{"compound": "monoclinic YBO3", "method": "r2SCAN shifted to the HSE06 gap", "refractive index n (λ → ∞)": 1.78, "electronic part of the relative permittivity (εel)": 3.17, "index of refraction n for 589 nm light": 1.80, "long-wavelength refractive-index anisotropy": 0.010, "birefringence (λ = 589 nm)": 0.010, "Abbe's number": 66}
{"compound": "AcNa2IO6", "space_group": "#14", "method": "r2SCAN shifted to the HSE06 gap", "refractive index n (λ → ∞)": 1.80, "electronic part of the relative permittivity (εel)": 3.23, "index of refraction n for 589 nm light": 1.82, "long-wavelength refractive-index anisotropy": 0.020, "birefringence (λ = 589 nm)": 0.021, "Abbe's number": 44}
{"compound": "gamma-MnO2", "space_group": "#12", "measured": "MnO2 (phase not stated): refractive index = 2.25 (at 589 nm)", "method": "r2SCAN+U shifted to the HSE06 gap", "refractive index n (λ → ∞)": 2.65, "electronic part of the relative permittivity (εel)": 7.02, "index of refraction n for 589 nm light": 2.85, "long-wavelength refractive-index anisotropy": 0.240, "birefringence (λ = 589 nm)": 0.252, "direct absorption onset at α = 1 μm⁻¹ [eV]": 2.75}
{"compound": "YbAl2S4", "space_group": "Cccm", "method": "r2SCAN shifted to the HSE06 gap + spin-orbit coupling", "refractive index n (λ → ∞)": 2.14, "electronic part of the relative permittivity (εel)": 4.58, "index of refraction n for 589 nm light": 2.22, "long-wavelength refractive-index anisotropy": 0.032, "birefringence (λ = 589 nm)": 0.028, "Abbe's number": 14}
{"compound": "C11H10N2O3S", "space_group": "#2", "method": "r2SCAN+rVV10 shifted to the HSE06 gap", "refractive index n (λ → ∞)": 2.01, "electronic part of the relative permittivity (εel)": 4.04, "index of refraction n for 589 nm light": 2.49, "long-wavelength refractive-index anisotropy": 0.719, "birefringence (λ = 589 nm)": 1.296, "direct absorption onset at α = 1 μm⁻¹ [eV]": 2.08}
{"compound": "Na3Ce2AgSe6", "space_group": "C2/m", "method": "r2SCAN+rVV10 shifted to the HSE06 gap", "refractive index n (λ → ∞)": 2.76, "electronic part of the relative permittivity (εel)": 7.62, "index of refraction n for 589 nm light": 1.92, "long-wavelength refractive-index anisotropy": 0.394, "birefringence (λ = 589 nm)": 1.187, "direct absorption onset at α = 1 μm⁻¹ [eV]": 1.61}
{"compound": "SnPO3F", "space_group": "P21/c", "method": "r2SCAN+rVV10 shifted to the HSE06 gap", "refractive index n (λ → ∞)": 1.78, "electronic part of the relative permittivity (εel)": 3.15, "index of refraction n for 589 nm light": 1.81, "long-wavelength refractive-index anisotropy": 0.050, "birefringence (λ = 589 nm)": 0.058, "Abbe's number": 34}
{"compound": "Fe6OF11", "space_group": "#1", "method": "r2SCAN+U shifted to the HSE06 gap", "refractive index n (λ → ∞)": 1.65, "electronic part of the relative permittivity (εel)": 2.72, "index of refraction n for 589 nm light": 1.68, "long-wavelength refractive-index anisotropy": 0.120, "birefringence (λ = 589 nm)": 0.168, "direct absorption onset at α = 1 μm⁻¹ [eV]": 1.96}
{"compound": "VMgF6", "space_group": "#5", "method": "r2SCAN+U shifted to the HSE06 gap", "refractive index n (λ → ∞)": 1.58, "electronic part of the relative permittivity (εel)": 2.49, "index of refraction n for 589 nm light": 1.60, "long-wavelength refractive-index anisotropy": 0.037, "birefringence (λ = 589 nm)": 0.039, "Abbe's number": 38}
{"compound": "SrNiSi2O6", "space_group": "C2/c", "method": "r2SCAN+U shifted to the HSE06 gap", "refractive index n (λ → ∞)": 1.72, "electronic part of the relative permittivity (εel)": 2.95, "index of refraction n for 589 nm light": 1.73, "long-wavelength refractive-index anisotropy": 0.031, "birefringence (λ = 589 nm)": 0.032, "Abbe's number": 66}
{"compound": "TiYNa2S4", "space_group": "#10", "method": "r2SCAN shifted to the HSE06 gap", "refractive index n (λ → ∞)": 2.35, "electronic part of the relative permittivity (εel)": 5.50, "index of refraction n for 589 nm light": 2.89, "long-wavelength refractive-index anisotropy": 0.300, "birefringence (λ = 589 nm)": 1.055, "direct absorption onset at α = 1 μm⁻¹ [eV]": 2.01}
{"compound": "Re2RaO8", "space_group": "#164", "method": "r2SCAN+rVV10 shifted to the HSE06 gap", "refractive index n (λ → ∞)": 1.88, "electronic part of the relative permittivity (εel)": 3.52, "index of refraction n for 589 nm light": 1.92, "long-wavelength refractive-index anisotropy": 0.002, "birefringence (λ = 589 nm)": 0.001, "Abbe's number": 31}
{"compound": "IrCdNa2Cl8", "space_group": "#10", "method": "r2SCAN+rVV10 shifted to the HSE06 gap", "refractive index n (λ → ∞)": 2.06, "electronic part of the relative permittivity (εel)": 4.26, "index of refraction n for 589 nm light": 1.78, "long-wavelength refractive-index anisotropy": 0.191, "birefringence (λ = 589 nm)": 0.555, "direct absorption onset at α = 1 μm⁻¹ [eV]": 1.36}
{"compound": "Ga2AuCl8", "space_group": "#12", "method": "r2SCAN+rVV10 shifted to the HSE06 gap", "refractive index n (λ → ∞)": 1.84, "electronic part of the relative permittivity (εel)": 3.40, "index of refraction n for 589 nm light": 1.88, "long-wavelength refractive-index anisotropy": 0.188, "birefringence (λ = 589 nm)": 0.241, "direct absorption onset at α = 1 μm⁻¹ [eV]": 1.86}
{"compound": "TiAg3NaS4", "space_group": "#215", "method": "r2SCAN shifted to the HSE06 gap", "refractive index n (λ → ∞)": 2.30, "electronic part of the relative permittivity (εel)": 5.28, "index of refraction n for 589 nm light": 2.47, "direct absorption onset at α = 1 μm⁻¹ [eV]": 2.92, "calculated blueshift of the absorption onset from the bandgap [eV]": 0.44, "direct absorption onset at α = 10 μm⁻¹ [eV]": 3.25}
{"compound": "LaBO3", "space_group": "#63", "measured": "LaBO3 (Pnma): refractive index = 1.877 (powder, at 589 nm, middle principal value, grain immersion in white light)", "method": "r2SCAN shifted to the HSE06 gap", "refractive index n (λ → ∞)": 1.81, "electronic part of the relative permittivity (εel)": 3.29, "index of refraction n for 589 nm light": 1.83, "long-wavelength refractive-index anisotropy": 0.006, "birefringence (λ = 589 nm)": 0.006, "Abbe's number": 57}
{"compound": "MgSrBaAs2", "space_group": "#36", "method": "r2SCAN+rVV10 shifted to the HSE06 gap", "refractive index n (λ → ∞)": 2.83, "electronic part of the relative permittivity (εel)": 8.02, "index of refraction n for 589 nm light": 3.50, "long-wavelength refractive-index anisotropy": 0.056, "birefringence (λ = 589 nm)": 0.252, "direct absorption onset at α = 1 μm⁻¹ [eV]": 1.81}
{"compound": "RuBiBa2O6", "space_group": "#194", "method": "r2SCAN shifted to the HSE06 gap", "refractive index n (λ → ∞)": 2.53, "electronic part of the relative permittivity (εel)": 6.43, "index of refraction n for 589 nm light": 2.89, "long-wavelength refractive-index anisotropy": 0.115, "birefringence (λ = 589 nm)": 0.359, "direct absorption onset at α = 1 μm⁻¹ [eV]": 1.11}
{"compound": "PbKCsCl4", "space_group": "#107", "method": "r2SCAN shifted to the HSE06 gap + spin-orbit coupling", "refractive index n (λ → ∞)": 1.80, "electronic part of the relative permittivity (εel)": 3.23, "index of refraction n for 589 nm light": 1.90, "long-wavelength refractive-index anisotropy": 0.052, "birefringence (λ = 589 nm)": 0.121, "direct absorption onset at α = 1 μm⁻¹ [eV]": 2.55}
{"compound": "MnFr2Br4", "space_group": "#11", "method": "r2SCAN+U+rVV10 shifted to the HSE06 gap", "refractive index n (λ → ∞)": 1.75, "electronic part of the relative permittivity (εel)": 3.05, "index of refraction n for 589 nm light": 1.78, "long-wavelength refractive-index anisotropy": 0.011, "birefringence (λ = 589 nm)": 0.011, "Abbe's number": 34}
{"compound": "AmLiFr2I6", "space_group": "#225", "method": "r2SCAN+rVV10 shifted to the HSE06 gap", "refractive index n (λ → ∞)": 2.00, "electronic part of the relative permittivity (εel)": 4.01, "index of refraction n for 589 nm light": 1.89, "direct absorption onset at α = 1 μm⁻¹ [eV]": 1.66, "calculated blueshift of the absorption onset from the bandgap [eV]": 0.09, "direct absorption onset at α = 10 μm⁻¹ [eV]": 1.93}
{"compound": "Tl2VI2Br4", "space_group": "Immm", "method": "r2SCAN+U+rVV10 shifted to the HSE06 gap", "refractive index n (λ → ∞)": 2.54, "electronic part of the relative permittivity (εel)": 6.47, "index of refraction n for 589 nm light": 2.78, "long-wavelength refractive-index anisotropy": 0.139, "birefringence (λ = 589 nm)": 1.010, "direct absorption onset at α = 1 μm⁻¹ [eV]": 1.35}
{"compound": "Pb2BrF3", "space_group": "C2/m", "method": "r2SCAN shifted to the HSE06 gap", "refractive index n (λ → ∞)": 1.99, "electronic part of the relative permittivity (εel)": 3.95, "index of refraction n for 589 nm light": 2.05, "long-wavelength refractive-index anisotropy": 0.080, "birefringence (λ = 589 nm)": 0.091, "Abbe's number": 24}
{"compound": "NaRbCN2", "space_group": "#13", "method": "r2SCAN shifted to the HSE06 gap", "refractive index n (λ → ∞)": 1.70, "electronic part of the relative permittivity (εel)": 2.88, "index of refraction n for 589 nm light": 1.73, "long-wavelength refractive-index anisotropy": 0.326, "birefringence (λ = 589 nm)": 0.358, "Abbe's number": 31}
{"compound": "InPbS2Cl", "space_group": "#11", "method": "r2SCAN+rVV10 shifted to the HSE06 gap", "refractive index n (λ → ∞)": 2.46, "electronic part of the relative permittivity (εel)": 6.06, "index of refraction n for 589 nm light": 2.64, "long-wavelength refractive-index anisotropy": 0.247, "birefringence (λ = 589 nm)": 0.336, "direct absorption onset at α = 1 μm⁻¹ [eV]": 3.09}
{"compound": "ordered Na0.5Li0.5H", "space_group": "#166", "method": "r2SCAN shifted to the HSE06 gap", "refractive index n (λ → ∞)": 1.74, "electronic part of the relative permittivity (εel)": 3.04, "index of refraction n for 589 nm light": 1.80, "long-wavelength refractive-index anisotropy": 0.014, "birefringence (λ = 589 nm)": 0.017, "Abbe's number": 20}
{"compound": "TaF5", "space_group": "#62", "method": "r2SCAN+rVV10 shifted to the HSE06 gap", "refractive index n (λ → ∞)": 1.50, "electronic part of the relative permittivity (εel)": 2.25, "index of refraction n for 589 nm light": 1.51, "long-wavelength refractive-index anisotropy": 0.050, "birefringence (λ = 589 nm)": 0.053, "Abbe's number": 66}
{"compound": "Lu2SrF8", "space_group": "#12", "method": "r2SCAN shifted to the HSE06 gap", "refractive index n (λ → ∞)": 1.55, "electronic part of the relative permittivity (εel)": 2.39, "index of refraction n for 589 nm light": 1.55, "long-wavelength refractive-index anisotropy": 0.021, "birefringence (λ = 589 nm)": 0.021, "Abbe's number": 110}
{"compound": "BaO2", "space_group": "#62", "measured": "BaO2 (I4/mmm): refractive index = 1.775 (at 589 nm, middle principal value)", "method": "r2SCAN shifted to the HSE06 gap", "refractive index n (λ → ∞)": 1.84, "electronic part of the relative permittivity (εel)": 3.39, "index of refraction n for 589 nm light": 1.87, "long-wavelength refractive-index anisotropy": 0.089, "birefringence (λ = 589 nm)": 0.093, "Abbe's number": 43}
{"compound": "Au3BaKH6", "space_group": "#146", "method": "r2SCAN shifted to the HSE06 gap", "refractive index n (λ → ∞)": 1.99, "electronic part of the relative permittivity (εel)": 3.94, "index of refraction n for 589 nm light": 2.12, "long-wavelength refractive-index anisotropy": 0.103, "birefringence (λ = 589 nm)": 0.177, "Abbe's number": 9.1}
{"compound": "PaIO6", "space_group": "#148", "method": "r2SCAN shifted to the HSE06 gap", "refractive index n (λ → ∞)": 1.94, "electronic part of the relative permittivity (εel)": 3.78, "index of refraction n for 589 nm light": 1.99, "long-wavelength refractive-index anisotropy": 0.002, "birefringence (λ = 589 nm)": 0.001, "Abbe's number": 30}
{"compound": "CrO5Se", "space_group": "#2", "method": "r2SCAN shifted to the HSE06 gap", "refractive index n (λ → ∞)": 3.32, "electronic part of the relative permittivity (εel)": 11.0, "long-wavelength refractive-index anisotropy": 2.950, "birefringence (λ = 589 nm)": 1.852, "direct absorption onset at α = 1 μm⁻¹ [eV]": 1.08, "calculated blueshift of the absorption onset from the bandgap [eV]": 0.01}